Simulation summary

| crystal | space group | system | theory | remark | result | measured |
|---|---|---|---|---|---|---|
| Sr3As2 | P-3m1 | - | PBEsol | - | unit-cell parameter a 5.208 angstrom; length of lattice vector c 6.723 angstrom; crystallographic density Dx 4.340 g/cm^3; mean nearest-neighbour (NN) spacing 3.131 angstrom; avg. distance from Sr to its 11 NNs 3.509 angstrom | - |
| BeHgS4Zn2 | #160 | under uniaxial strain of +0.75% in the [1-100] direction | r2SCAN | - | unit-cell parameter a 3.802 angstrom; length of lattice vector c 37.99 angstrom; crystallographic density Dx 4.933 g/cm^3; mean nearest-neighbour (NN) spacing 2.266 angstrom; d_min(S–first shell) 2.078 angstrom; first-shell S bond distance (max.) 2.526 angstrom | - |
| Mg2Cd4S3Se3 | P2/m | - | r2SCAN | - | unit-cell parameter a 6.745 angstrom; length of lattice vector b 3.892 angstrom; length of lattice vector c 9.537 angstrom; crystallographic density Dx 5.513 g/cm^3; mean nearest-neighbour (NN) spacing 2.733 angstrom; β (conventional cell) 90.08 degrees | - |
| Ni2PdSn | #123 | - | r2SCAN | - | unit-cell parameter a 3.849 angstrom; length of lattice vector c 3.714 angstrom; crystallographic density Dx 10.34 g/cm^3; mean nearest-neighbour (NN) spacing 2.674 angstrom | - |
| PdTa3Zn2 | #123 | - | r2SCAN | - | unit-cell parameter a 3.429 angstrom; length of lattice vector c 8.208 angstrom; crystallographic density Dx 13.42 g/cm^3; mean nearest-neighbour (NN) spacing 2.731 angstrom; avg. distance from Ta to its 8 NNs 2.771 angstrom | - |
| cubic spinel zinc gallate | - | under 3 GPa | r2SCAN | - | unit-cell parameter a 8.307 angstrom; crystallographic density Dx 6.229 g/cm^3; mean nearest-neighbour (NN) spacing 1.969 angstrom; d_min(Ga–first shell) 1.987 angstrom; first-shell Ga bond distance (max.) 1.987 angstrom; volume strain εV -1.464 % | ZnGa2O4 (spinel, Fd-3m) at ambient pressure: a = 8.37 Å, density 6.08 g/cm³ (X-ray density) |
| AgCd2GaS4 | #121 | - | r2SCAN | - | unit-cell parameter a 5.828 angstrom; length of lattice vector c 11.04 angstrom; crystallographic density Dx 4.701 g/cm^3; mean nearest-neighbour (NN) spacing 2.385 angstrom | AgCd2GaS4 (orthorhombic): density 4.7557 g/cm³ (X-ray density from lattice parameters) |
| Cd7S6Se | R3m | - | r2SCAN | - | unit-cell parameter a 4.181 angstrom; length of lattice vector c 71.74 angstrom; crystallographic density Dx 4.854 g/cm^3; mean nearest-neighbour (NN) spacing 2.551 angstrom | - |
| Cu2HgS4Si | #121 | - | r2SCAN | - | unit-cell parameter a 5.467 angstrom; length of lattice vector c 10.28 angstrom; crystallographic density Dx 5.233 g/cm^3; mean nearest-neighbour (NN) spacing 2.239 angstrom; avg. distance from S to its 4 NNs 2.331 angstrom | Cu2HgS4Si (wurtz-stannite, Pmn21): density 5.218 g/cm³ (300 K, X-ray) |
| B2 LiPd | - | - | r2SCAN | - | unit-cell parameter a 2.960 angstrom; crystallographic density Dx 7.259 g/cm^3; mean nearest-neighbour (NN) spacing 2.563 angstrom; d_min(Pd–first shell) 2.563 angstrom; first-shell Pd bond distance (max.) 2.563 angstrom | a = 2.977 Å (diffraction) |
| PbSe2 (lead diselenide) | #140 | - | r2SCAN | - | unit-cell parameter a 6.477 angstrom; length of lattice vector c 7.804 angstrom; crystallographic density Dx 7.408 g/cm^3; mean nearest-neighbour (NN) spacing 2.653 angstrom; d_min(Pb–first shell) 3.204 angstrom; first-shell Pb bond distance (max.) 3.204 angstrom | a = 6.427, c = 7.703 Å (powder X-ray diffraction) |
| BiF6Tl | #148 | - | PBEsol | doubtful | unit-cell parameter a 5.908 angstrom; length of lattice vector c 15.38 angstrom | - |